Simulation summary

crystal & space group & system & method & calculated E_gap [eV] & experimental value \\
\hline
MgZn2O3 & P3m1 & +1.5% biaxial strain in the (0001) plane, other dimensions held & r²SCAN & 1.7 & MgZn2O3 (alloy, P63mc): band gap = 3.99 eV (film, optical transmission) \\
ZrWSe4 & - & 2D sheet & GFN1-xTB (tight binding) & 0.2 & - \\
GeSi2O6 & C2 & - & HSE06 & 6.5 & - \\
TiAl2BaO6 & P4/mmm & with the lattice vectors of BaAl2ZrO6 & HSE06 & 1.3 & - \\
SnHfSr2O6 & P4/mmm & - & r²SCAN+rVV10 & 3.4 & - \\
YSiGeNbS8 & I-4m2 & under biaxial strain of -2% in the (001) plane & HSE06@PBE & 1.8 & - \\
TiGePTe2 & - & 2D sheet, ε_biax = -2% in plane & PBE & 0.0 & - \\
CaCdAl & P-62m & - & WC & 0.0 & - \\
AgAuO & F-43m & - & HSE06 & 0.0 & - \\
MgCdS2 & P3m1 & -1% uniaxial strain along [1-100] & HSE06@PBE & 2.8 & - \\
ordered AlSb0.75P0.25 & P-43m & under biaxial strain of -3% in the (001) plane & HSE06@PBE & 1.3 & - \\
quartz (silica) & P3221 & under biaxial strain of +0.5% in the (0001) plane & HSE06@PBE & 7.7 & unstrained SiO2 (quartz, P3121): band gap = 9.0 eV (approximate) \\